{"compound": "VRb2Cl5Br", "space_group": "I4mm, no. 107", "method": "SCAN+rVV10", "D(E) averaged from about 0.4 eV below to about 0.4 eV above E_F [states/eV per atom]": 0.320, "spin polarization around the Fermi energy [%]": 99.30, "largest on-site spin moment [μ_B]": 1.107}
{"compound": "Al4Au3MgCa2", "space_group": "C222, no. 21", "method": "DFT (PBEsol)", "remark": "doubtful: it relaxed to a cell whose proportions differ from the given one's by over 8%", "D(E) averaged from about 0.4 eV below to about 0.4 eV above E_F [states/eV per atom]": 0.500}
{"compound": "Zn3Ru", "space_group": "I4/mmm, no. 139", "method": "r2SCAN meta-GGA", "cell volume per atom [A^3/atom]": 13.4, "measured": "volume 13.80 Å³/atom (293 K, diffraction)"}
{"compound": "A15 SnV3", "space_group": "Pm-3n, no. 223", "method": "AM05", "D(E) averaged from about 0.4 eV below to about 0.4 eV above E_F [states/eV per atom]": 1.381}
{"compound": "Cd2HgS2Te", "space_group": "Imm2", "system": "(100) surface, 12.9 Å film", "method": "MGGAC", "valence band maximum below the vacuum level [eV]": 6.09}
{"compound": "NaCsPo", "space_group": "P4/nmm, no. 129", "method": "TASK", "hole effective mass m_h* harmonically averaged over directions [m₀]": 1.063}
{"compound": "MgLa2Y", "space_group": "I-4m2", "system": "(100) surface, 7.4 Å film", "method": "HSE06 hybrid DFT", "E_vac − E_F [eV]": 2.93}
{"compound": "GaSF", "space_group": "Pnnm, no. 58", "system": "sheet, 1 monolayer", "method": "r2SCAN+D3(BJ)", "conduction band minimum below the vacuum level [eV]": 4.41}
{"compound": "Zn4Au3PdBa2", "space_group": "P-4m2, no. 115", "method": "HSE06 hybrid DFT", "D(E) averaged from about 0.4 eV below to about 0.4 eV above E_F [states/eV per atom]": 0.392}
{"compound": "InY2La", "space_group": "I-4m2, no. 119", "system": "(100)-oriented surface, slab thickness = 7.1 Å", "method": "HSE06 hybrid DFT", "calculated bandgap energy [eV]": 0.00}
{"compound": "GaCoRuTa", "space_group": "F-43m, no. 216", "method": "PBEsol+DMFT", "maximum long-time d-shell magnetic moment in the paramagnetic phase [μ_B]": 0.577, "highest instantaneous on-site magnetic moment of the d electrons [μ_B]": 1.494}
{"compound": "Al12Ni3CuNb8", "space_group": "R-3m, no. 166", "method": "SOGGA", "D(E) averaged from about 0.4 eV below to about 0.4 eV above E_F [states/eV per atom]": 0.573}
{"compound": "Ni3PdSc4", "space_group": "R-3m, no. 166", "method": "r2SCAN meta-GGA", "a-axis length [Å]": 4.507, "c-axis length [Å]": 22.09, "calculated density [g cm⁻³]": 5.928, "⟨d_NN⟩ [Å]": 2.705, "minimum nearest-neighbour distance [Å]": 2.694}
{"compound": "ZrScN2", "space_group": "P4/mmm, no. 123", "system": "(110)-oriented surface, slab thickness = 11.3 Å", "method": "r2SCAN+SOC", "specific surface energy [J/m2]": 1.58}
{"compound": "B20 nickel monosilicide", "space_group": "P213, no. 198", "system": "point defect Be_Si, 1 out of 16", "method": "r2SCAN meta-GGA", "D(E) averaged from about 0.4 eV below to about 0.4 eV above E_F [states/eV per atom]": 0.285}
{"compound": "Al2CuNi2Ti", "space_group": "Amm2, no. 38", "system": "neutral point defect Cu_Ti, 24-atom cell, μ_i = μ_i(pure element)", "method": "r2SCAN+rVV10", "formation enthalpy [eV]": 0.21}